Computed values

Crystal, Space group, Functional, Volume [Å³/atom], lab value
MgZn2O3, P31m, HSE, 11.9, -
bcc iron, Im-3m, r²SCAN, 11.8, volume = 11.78 Å³/atom (diffraction)
thorium oxycarbonate, P-62c, r²SCAN+rVV10, 11.5, -
HfTiMo, P3m1, r²SCAN, 17.9, -
Al8C3N4, Cm, r²SCAN, 10.9, Al8C3N4 (R-3m): volume = 10.93 Å³/atom (diffraction)
Mo2P2O7, C2/c, r²SCAN+U, 14.0, -
CaY11Rh6Pt30, P-3m1, r²SCAN, 17.0, -
V4C3, Cmmm, r²SCAN, 9.9, -
CdZn2BeTe4, I-42m, r²SCAN+rVV10, 28.0, -
enargite-type copper selenophosphate, -, r²SCAN, 20.4, volume = 20.39 Å³/atom (diffraction)
Cs2PbTiO4, R-3m, r²SCAN, 23.9, -
KBaRhMoO6, F-43m, r²SCAN, 12.5, -
Y2MoO6, P2/c, r²SCAN, 12.4, Y2MoO6 (C2/c): volume = 12.70 Å³/atom (diffraction)
CoTi2Ta3O12, Cmmm, r²SCAN, 11.1, -
full-Heusler Pd2MnSb, -, r²SCAN, 16.7, volume = 16.48 Å³/atom (diffraction)
LaHf2N3, P-3m1, GGA-PBEsol, 13.1, -
Y11GaW12O48, P1, r²SCAN+U, 12.6, -
SrCa5W2O12, R3, HSE, 13.5, -
BaMgO2, Cmcm, r²SCAN, 15.7, -
strontium peroxide, P2/c, r²SCAN+U+rVV10, 14.3, SrO2 (I4/mmm): volume = 13.76 Å³/atom (diffraction)
V3Ge5As, C2, r²SCAN, 14.6, -
TiTa2C3, P-3m1, r²SCAN, 10.8, -
CuVO4, C2/c, r²SCAN+U, 14.9, -
Na16Hg3Te8, R-3m, r²SCAN+rVV10, 31.1, -